PtTi3Si4 (Pm) / MACE-MPA-0 (machine-learned potential) (remark: without LO-TO splitting) / highest zone-center phonon: 357 cm-1
B2 FeCo, (001) in-plane biaxial strain of +2%, no out-of-plane cell relaxation / GGA-PBE (remark: without LO-TO splitting) / highest zone-center phonon: 224 cm-1
L12 PbPt3 (Pm-3m) / EAM (force field) (remark: without LO-TO splitting) / highest zone-center phonon: 132 cm-1
ordered Si0.5Ge0.5 (R-3m), uniaxial [11-20] strain of +2% / GFN1-xTB (tight binding) (remark: without LO-TO splitting) / highest zone-center phonon: 427 cm-1 [experimental value: Si0.5Ge0.5 (diamond-type random alloy, Fd-3m): highest zone-centre phonon = 490 cm⁻¹ (film, 300 K, Raman scattering)]
PbBi2Te4, sheet / GGA-PBEsol (remark: without LO-TO splitting) / highest zone-center phonon: 144 cm-1
ordered InP0.5As0.5 (I-42d) / GFN1-xTB (tight binding) (remark: without LO-TO splitting) / highest zone-center phonon: 336 cm-1
InAlN2 (P3m1), +2% biaxial strain in the (0001) plane / GGA-PBE (remark: without LO-TO splitting) / highest zone-center phonon: 676 cm-1
fluorite-type CoSi2, uniaxial [111] strain of -0.5% / GGA-PBEsol (remark: without LO-TO splitting) / highest zone-center phonon: 349 cm-1
ZnCdMgO3 (P3m1), +4.5% strain along the [0001] axis, no transverse cell relaxation / PBE+D3 (remark: without LO-TO splitting) / highest zone-center phonon: 547 cm-1
Ta3Mo3N4 (P4mm), +1% uniaxial strain along [110] / SevenNet-0 (machine-learned potential) (remark: without LO-TO splitting) / highest zone-center phonon: 562 cm-1
NbTaNa2O6 (Pmm2) / MACE-MPA-0 (machine-learned potential) (remark: without LO-TO splitting) / highest zone-center phonon: 880 cm-1
Al2Pd2Sm (I4/mmm) / SevenNet-0 (machine-learned potential) (remark: doubtful: it relaxed to a cell whose proportions differ from the given one's by over 8%; without LO-TO splitting) / highest zone-center phonon: 343 cm-1